Calculated properties

InS (space group R3m) by r²SCAN+rVV10 with independent particles and HSE06's gap, at long wavelengths → long-wavelength birefringence in the independent-particle approximation 0.131, static refractive index in the independent-particle approximation 2.57
Tl₃TaTe₄ (space group I4̄3m) by an independent-particle absorption spectrum (r²SCAN+rVV10, shifted to HSE06's gap) → long-wavelength birefringence in the independent-particle approximation 0.000, difference in optical absorption threshold between polarizations 0.00 eV, static refractive index in the independent-particle approximation 3.09, independent-particle electronic dielectric constant 9.55, theoretical maximum solar cell efficiency for a film 50 nm thick 11.2 %, computed absorption onset relative to the band gap 0.24 eV
W₇Te₆S₈ (space group P6̄) by r²SCAN with independent particles and HSE06's gap, at long wavelengths → long-wavelength birefringence in the independent-particle approximation 0.689, static refractive index in the independent-particle approximation 3.57
Ca₂Hf₅O₁₂ (space group C2) by r²SCAN with independent particles and HSE06's gap, at long wavelengths → long-wavelength birefringence in the independent-particle approximation 0.118, static refractive index in the independent-particle approximation 1.97
SrSb₄Te₆I₂ (space group C222₁) by an independent-particle absorption spectrum (r²SCAN, shifted to HSE06's gap) → long-wavelength birefringence in the independent-particle approximation 0.209, difference in optical absorption threshold between polarizations 0.30 eV, static refractive index in the independent-particle approximation 3.63, independent-particle electronic dielectric constant 13.17, theoretical maximum solar cell efficiency for a film 50 nm thick 21.4 %, computed absorption onset relative to the band gap 0.18 eV
K8Pr6Se3S12 (space group P2) by r²SCAN+rVV10 with independent particles and HSE06's gap, at long wavelengths → long-wavelength birefringence in the independent-particle approximation 0.300, static refractive index in the independent-particle approximation 2.23
WSe2 (space group P-6m2) by r²SCAN with independent particles and HSE06's gap, at long wavelengths → long-wavelength birefringence in the independent-particle approximation 0.638, static refractive index in the independent-particle approximation 3.32 [observed: WSe2 (P63/mmc): refractive index = 4.5; WSe2 (layered, uniaxial, P63/mmc): size of the birefringence = 1.34 (at 1550 nm, optically negative, spectroscopic ellipsometry)]
W₂SiTeSe₅ (space group P2) by r²SCAN+rVV10 with independent particles and HSE06's gap, at long wavelengths → long-wavelength birefringence in the independent-particle approximation 0.557, static refractive index in the independent-particle approximation 2.91
La₂CuAlO₆ (space group R3̄) by r²SCAN+U with independent particles and r²SCAN+U's gap, at long wavelengths → long-wavelength birefringence in the independent-particle approximation 0.014, static refractive index in the independent-particle approximation 2.62
ZnGa₄Se₅ (space group P3̄m1) by r²SCAN with independent particles and HSE06's gap, at long wavelengths → long-wavelength birefringence in the independent-particle approximation 0.008, static refractive index in the independent-particle approximation 2.69
DyHS (space group P6₃/mmc) by r²SCAN+rVV10 with independent particles and HSE06's gap, at long wavelengths → long-wavelength birefringence in the independent-particle approximation 0.086, static refractive index in the independent-particle approximation 2.61
K₂Se₅ (space group Cmcm) by an independent-particle absorption spectrum (r²SCAN+rVV10, shifted to HSE06's gap) → long-wavelength birefringence in the independent-particle approximation 0.139, difference in optical absorption threshold between polarizations 0.31 eV, static refractive index in the independent-particle approximation 2.99, independent-particle electronic dielectric constant 8.92, theoretical maximum solar cell efficiency for a film 100 nm thick 15.4 %, computed absorption onset relative to the band gap 0.41 eV
Sr₂YFeO₆ (space group P2₁/c) by r²SCAN+U with independent particles and r²SCAN+U's gap, at long wavelengths → long-wavelength birefringence in the independent-particle approximation 0.010, static refractive index in the independent-particle approximation 2.63
K₅TeSe₂ (space group I4/m) by r²SCAN with independent particles and HSE06's gap, at long wavelengths → long-wavelength birefringence in the independent-particle approximation 0.658, static refractive index in the independent-particle approximation 2.18
Ca₃Y₉Al₁₈CrSiO₄₈ (space group P1) by r²SCAN+U with independent particles and r²SCAN+U's gap, at long wavelengths → long-wavelength birefringence in the independent-particle approximation 0.032, static refractive index in the independent-particle approximation 1.99
Ga4Se3 (space group Pnnm) by r²SCAN with independent particles and HSE06's gap, at long wavelengths → long-wavelength birefringence in the independent-particle approximation 0.324, static refractive index in the independent-particle approximation 3.57
Ga₅As₅H₅I₂BrCl₂ (space group P3m1) by r²SCAN with independent particles and HSE06's gap, at long wavelengths → long-wavelength birefringence in the independent-particle approximation 0.262, static refractive index in the independent-particle approximation 2.41
Ga₄As₄H₄ICl₃ (space group Pm) by r²SCAN+rVV10 with independent particles and HSE06's gap, at long wavelengths → long-wavelength birefringence in the independent-particle approximation 0.304, static refractive index in the independent-particle approximation 2.35
rock-salt BaO (space group Fm3̄m) by r²SCAN with independent particles and HSE06's gap, at long wavelengths → long-wavelength birefringence in the independent-particle approximation 0.000, static refractive index in the independent-particle approximation 1.92 [observed: refractive index = 1.9841 (cubic, single crystal, at 589 nm, 298 K)]
La₃AlTiTe₇ (space group P6₃) by r²SCAN with independent particles and HSE06's gap, at long wavelengths → long-wavelength birefringence in the independent-particle approximation 0.342, static refractive index in the independent-particle approximation 2.99
LiCa3Mg5P5S (space group P3m1) by r²SCAN with independent particles and G0W0's gap, at long wavelengths → long-wavelength birefringence in the independent-particle approximation 0.024
LiZn₃AlO₈H₈Br₄Cl₂ (space group P1) by r²SCAN+rVV10 with independent particles and HSE06's gap, at long wavelengths → long-wavelength birefringence in the independent-particle approximation 0.877, static refractive index in the independent-particle approximation 1.98
GaGeSe (space group P3̄m1) by r²SCAN+D4 with independent particles and HSE06's gap, at long wavelengths → long-wavelength birefringence in the independent-particle approximation 0.082, static refractive index in the independent-particle approximation 3.05
CsScP2Se6 (space group P312) by an independent-particle absorption spectrum (r²SCAN+rVV10, shifted to HSE06's gap) → long-wavelength birefringence in the independent-particle approximation 0.306, difference in optical absorption threshold between polarizations 0.00 eV, static refractive index in the independent-particle approximation 2.31, independent-particle electronic dielectric constant 5.33, computed absorption onset relative to the band gap 0.11 eV
Ga6TeSe4S4 (space group Pmmn) by r²SCAN with independent particles and HSE06's gap, at long wavelengths → long-wavelength birefringence in the independent-particle approximation 0.136, static refractive index in the independent-particle approximation 2.48
Rb₃MgTiBr₉ (space group P6₃) by r²SCAN with independent particles and HSE06's gap, at long wavelengths → long-wavelength birefringence in the independent-particle approximation 0.002, static refractive index in the independent-particle approximation 1.89
KNaAuSb (space group Pmmn) by r²SCAN+rVV10 with independent particles and HSE06's gap, at long wavelengths → long-wavelength birefringence in the independent-particle approximation 0.919, static refractive index in the independent-particle approximation 3.14
ε-GaSe by r²SCAN with independent particles and HSE06's gap, at long wavelengths → long-wavelength birefringence in the independent-particle approximation 0.005, static refractive index in the independent-particle approximation 2.72 [observed: size of the birefringence = 0.34 (hexagonal, P-6m2, approximate), refractive index = 2.506 (at 1000 nm, along c, Mueller-matrix imaging ellipsometry)]
Ga₅As₅H₅IBr₄ (space group Cm) by r²SCAN+rVV10 with independent particles and HSE06's gap, at long wavelengths → long-wavelength birefringence in the independent-particle approximation 0.250, static refractive index in the independent-particle approximation 2.39
LiCuB₃N₃I₂ (space group P2) by r²SCAN+rVV10 with independent particles and HSE06's gap, at long wavelengths → long-wavelength birefringence in the independent-particle approximation 0.118, static refractive index in the independent-particle approximation 1.95
BaLa₂NbN₄F (space group I4/mcm) by r²SCAN with independent particles and HSE06's gap, at long wavelengths → long-wavelength birefringence in the independent-particle approximation 0.196, static refractive index in the independent-particle approximation 2.56
LaTa₇O₁₉ (space group P6̄c2) by r²SCAN with independent particles and HSE06's gap, at long wavelengths → long-wavelength birefringence in the independent-particle approximation 0.066, static refractive index in the independent-particle approximation 2.16